Cs2HAsO4·2H2O (P21/c): theory against experiment

Volume. Calculations give 14.39 Å³/atom with DFT-r2SCAN and 13.92 Å³/atom with r2SCAN+rVV10. In the lab it is 14.18 Å³/atom (100 K, diffraction).